First-principles data

crystal, symmetry, system, expt., theory, remark, result
fluorite-type CoSi2, Fm-3m, "+2% biaxial strain in the (001) plane, other dimensions held", -, HSE06, -, density of states N(E) averaged over approximately EF ± 0.2 eV 0.268 states/eV per atom; mean magnitude of the group velocity on the Fermi surface 9.553 10⁵ m/s; energy relative to the unstrained structure 12.76 meV per atom; average in-plane stress (tensile positive) 7.898 GPa
ZrSSe, P63mc, -, -, MS-PBEl, doubtful: it includes the strain energy of another functional's geometry, ΔE relative to P3m1 -0.53 meV per atom
stannite Cu2HgSnS4, -, -1.5% isotropic strain within the (001) plane, -, MACE-MPA-0 (machine-learned potential), -, average volume per atom 21.8 Å3/atom
Ba4N2HBr, R-3m, -, -, r²SCAN, -, hole effective mass (harmonic mean over directions) 1.467 mₑ
K2PbSSe, "P2_1/m, no. 11", -, -, HSE06, -, calculated energy gap 1.75 eV
LaYFe2Ge2Si4, "Amm2, no. 38", with the lattice vectors of LaYRu2Ge2Si4, -, r²SCAN, without LO-TO splitting, ω_max(Γ) 375 cm-1
ordered Ga1.5Al1.5BP4, "R3m, no. 160", -, -, PET-MAD-S 1.6 (machine-learned potential), -, G_Hill 59.86 GPa; VRH Young's modulus 148.0 GPa; C11 174.6 GPa; C12 53.43 GPa; C13 42.83 GPa; C33 216.2 GPa
MgZnSe2, P-4m2, "+2.25% biaxial strain in the (001) plane, other dimensions held", -, HSE06, -, calculated energy gap 2.68 eV
ordered MgS0.5Te0.5, "I-42d, no. 122", -, -, LDA, -, calculated minimum direct band gap 2.251 eV
Al4NP3, "P-4m2, no. 115", -, -, SevenNet-l3i5+D3(BJ) (machine-learned potential), -, bulk modulus B 98 GPa
ZnZrO3, Pnma, -, -, HSE06, -, calculated energy gap 4.85 eV
CuNi4Zn5, "P4/mmm, no. 123", -, -, r²SCAN, -, formation energy -0.22 eV/atom
RuIn3, "P4_2/mnm, no. 136", -, "thermal conductivity 2 W/(m K) (polycrystal, 290 K, steady state), thermal conductivity 5.5 W/(m K) (300 K, less the electrons' part, lattice part)", PET-OMat-S (machine-learned potential), -, "average κL at room temperature 3.281 W/(m K); κph(300 K) perpendicular to the c axis 3.474 W/(m K); lattice thermal conductivity parallel to c (300 K) 2.896 W/(m K); mean phonon thermal conductivity κph at room temperature, excluding phonon-isotope scattering 3.292 W/(m K)"
AgGaSn2, "P4/mmm, no. 123", -, -, GGA-PBEsol, -, density of states N(E) averaged over approximately EF ± 0.2 eV 0.369 states/eV per atom
Ag2GaBO4, "I-4, no. 82", +0.75% isotropic strain within the (001) plane, -, N12-SX, -, calculated minimum direct band gap 2.328 eV; energy relative to the unstrained structure 0.399 meV per atom; average in-plane stress (tensile positive) 0.925 GPa
MgCdTe2, Cm, -, -, PBEsol+D3(BJ), -, formation energy -0.51 eV/atom
Mg2In, P-62m, on the lattice of Mg2Ge, "unstrained Mg2In (P-62m): band gap 0 eV (a metal, no gap)", HSE06, -, calculated energy gap 0.00 eV
MgAuIn, "F-43m, no. 216", with the lattice vectors of MgPtIn, -, HSE06, -, density of states N(E) averaged over approximately EF ± 0.2 eV 0.310 states/eV per atom; mean magnitude of the group velocity on the Fermi surface 13.50 10⁵ m/s
In3VO4, "Imm2, no. 44", -, -, HISS, -, calculated energy gap 1.76 eV
MoRh2Zn, "P4/mmm, no. 123", -, -, PET-MAD-S 1.6 (machine-learned potential), -, lowest optical-branch frequency at the BZ center (negative for an imaginary mode) 130.4 cm-1
FrBiCl6, R-3, -, -, SOGGA, doubtful, hole effective mass (harmonic mean over directions) 2.960 mₑ
TiSi4TaC6, "P3m1, no. 156", "(10-10)-plane biaxial strain: +2.4%, cell clamped out of plane", -, r²SCAN, doubtful, ρ(300 K) 182.0 uOhm cm
PdTe5, P2/m, +3.6% shear strain between [100] and [010], -, r²SCAN, without LO-TO splitting, ω_max(Γ) 176 cm-1
Ba2AsTaO6, "Fm-3m, no. 225", -, -, GGA-PBEsol, -, hole effective mass (harmonic mean over directions) 0.329 mₑ; G_Hill 76.02 GPa; VRH Young's modulus 195.5 GPa; Poisson's ratio νH in the Hill approximation 0.286; aggregate compressional wave velocity VP 5.849 km s⁻¹
ZrAgSn, "I4mm, no. 107", -, -, HSE06, -, density of states N(E) averaged over approximately EF ± 0.2 eV 0.502 states/eV per atom; mean magnitude of the group velocity on the Fermi surface 5.618 10⁵ m/s
VHfWC3, "P-3m1, no. 164", -, -, PET-OMAD-S (machine-learned potential), -, formation energy -0.46 eV/atom
Ba4PbO5, "I4, no. 79", "(001)-plane biaxial strain: +3%, cell clamped out of plane", -, r²SCAN, without LO-TO splitting, ω_max(Γ) 405 cm-1
Sr2In2Si2PN5, "P1, no. 1", -, -, GGA-PBEsol, -, lowest optical-branch frequency at the BZ center (negative for an imaginary mode) 83.50 cm-1; average electronic part of the relative permittivity 6.689; polarization-averaged long-wavelength refractive index 2.586
NbRhCo4, "F-43m, no. 216", -, -, r2SCAN+rVV10, -, average volume per atom 12.3 Å3/atom
ordered Cs0.5Rb0.5CdAs, "P-3m1, no. 164", -, -, TASK, -, average electron effective mass 0.06 mₑ
Al4NAs3, "Amm2, no. 38", +2% isotropic strain within the (010) plane, -, GFN1-xTB (tight binding), doubtful: it relaxed to a cell whose proportions differ from the given one's by over 8%; without LO-TO splitting, ω_max(Γ) 457 cm-1
L12 FePt3, "Pm-3m, no. 221", -, "a = 3.858 Å (AuCu3 I type (L1_2)), density 18.42 g/cm³ (isoferroplatinum, calculated from X-ray cell)", r²SCAN, not the ground state, cell parameter a 3.890 Å; density ρ 18.09 g cm⁻³; mean NN distance 2.750 Å; Pt–neighbour distance averaged over the 12 closest atoms 2.750 Å